{"compound": "Cu3Au-type TiPt₃", "method": "r²SCAN+rVV10", "remark": "doubtful", "density of states within about 0.2 eV of the Fermi level [states/eV per atom]": 0.380}
{"compound": "TaZrSi", "space_group": "No. 69", "method": "r2SCAN meta-GGA", "volume [Å³ per atom]": 17}
{"compound": "GaAl₂N₃", "space_group": "No. 71", "system": "under biaxial strain of +0.75% in the (010) plane", "method": "GGA-PBEsol", "computed band gap [eV]": 2.6, "experiment": "GaAl2N3 (alloy, P63mc): band gap 4.87 eV (film, optical transmittance and reflectance)"}
{"compound": "La₃ZnIn₂", "space_group": "No. 123", "method": "GGA-PBEsol", "elastic constant C33 [GPa]": 66.24, "elastic constant C44 [GPa]": 39.63, "Poisson's ratio (Hill average)": 0.306, "longitudinal speed of sound in a polycrystal [km/s]": 3.431, "transverse speed of sound in a polycrystal [km/s]": 1.812, "elastic Debye temperature [K]": 198.7}
{"compound": "Hf₂CrN₃", "space_group": "No. 71", "system": "under biaxial strain of +0.75% in the (001) plane", "method": "HSE06 hybrid DFT", "volume [Å³ per atom]": 11}
{"compound": "La₂MnCoSi₆", "space_group": "No. 38", "system": "under biaxial strain of -2.25% in the (001) plane", "method": "GGA-PBEsol", "density of states within about 0.2 eV of the Fermi level [states/eV per atom]": 0.428, "energy relative to the unstrained cell [meV/atom]": 12.00, "mean in-plane stress, positive in tension [GPa]": -5.257}
{"compound": "Mn2N", "space_group": "P63/mmc", "system": "+3.6% biaxial strain in the (0001) plane", "method": "HSE12s", "computed band gap [eV]": 0.0}
{"compound": "LaAgAl₆", "space_group": "No. 123", "method": "PET-OMat-S (machine-learned potential)", "volume [Å³ per atom]": 20}
{"compound": "In2Al3P5", "space_group": "I-4m2", "method": "TM", "computed smallest direct gap [eV]": 1.617}
{"compound": "Rb3Cu2I5", "space_group": "Immm", "method": "AK13", "mean electron effective mass [electron masses]": 0.55}
{"compound": "Ag₂ScF₅", "space_group": "No. 71", "system": "at 6 gigapascals", "method": "GGA-PBEsol", "volume [Å³ per atom]": 13}
{"compound": "Mo₂W₇", "space_group": "No. 164", "method": "HSE06 hybrid DFT", "computed band gap [eV]": 0.0}
{"compound": "BiGaF₆", "space_group": "No. 148", "system": "under biaxial strain of -1% in the (112̄0) plane", "method": "HSE06 hybrid DFT", "lattice constant c [Å]": 14.24, "density [g/cm³]": 5.055, "mean distance to the nearest neighbour [Å]": 1.940, "shortest distance from Bi to its first shell of neighbours [Å]": 2.262, "longest distance from Bi to its first shell of neighbours [Å]": 2.267, "strain normal to the (11-20) plane [%]": -0.175}
{"compound": "MgInAlSe₄", "space_group": "No. 82", "method": "GGA-PBEsol", "elastic constant C33 [GPa]": 43.48, "elastic constant C44 [GPa]": 25.44, "Poisson's ratio (Hill average)": 0.285, "longitudinal speed of sound in a polycrystal [km/s]": 3.501, "transverse speed of sound in a polycrystal [km/s]": 1.919, "elastic Debye temperature [K]": 213.0}
{"compound": "CaThBr₆", "space_group": "No. 12", "method": "r²SCAN+D3(BJ)", "lattice constant a [Å]": 7.110, "lattice constant b [Å]": 11.81, "lattice constant c [Å]": 7.099, "density [g/cm³]": 4.376, "mean distance to the nearest neighbour [Å]": 2.846, "β of the conventional cell [°]": 107.0}
{"compound": "KRb2TeF", "space_group": "P4/mmm", "method": "HSE06 hybrid DFT", "computed band gap [eV]": 3.1}
{"compound": "LuTaO4", "space_group": "Cmc21", "method": "GGA-PBEsol", "transverse speed of sound in a polycrystal [km/s]": 2.692, "elastic Debye temperature [K]": 378.7}
{"compound": "3R-MoTe2", "space_group": "R3m", "system": "-1.5% biaxial strain in the (0001) plane", "method": "rev-vdW-DF2", "energy relative to the unstrained cell [meV/atom]": 5.459, "mean in-plane stress, positive in tension [GPa]": -2.262}
{"compound": "TaPd₆Al", "space_group": "No. 123", "method": "GGA-PBEsol", "bulk modulus [GPa]": 212}
{"compound": "ScAl₂N₃", "space_group": "No. 119", "system": "at 10 gigapascals", "method": "r2SCAN meta-GGA", "volume [Å³ per atom]": 11}
{"compound": "HfMoSi₂C₄", "space_group": "No. 156", "system": "under biaxial strain of -2% in the (0001) plane", "method": "HSE03", "energy relative to the unstrained cell [meV/atom]": 13.60, "mean in-plane stress, positive in tension [GPa]": -8.977}
{"compound": "Zr₂VFe₃", "space_group": "No. 166", "method": "PBEsol+SOC", "remark": "doubtful: the result may owe much to the strain of another method's geometry", "net magnetic moment [μB per atom]": 0.5}
{"compound": "La2Zn2PSbO2", "space_group": "P4mm", "method": "PET-OMAD-S (machine-learned potential)", "remark": "without LO-TO splitting", "highest zone-center phonon frequency [cm⁻¹]": 371}
{"compound": "GaAlN₂", "space_group": "No. 59", "method": "DD-RSH-CAM", "computed band gap [eV]": 4.1}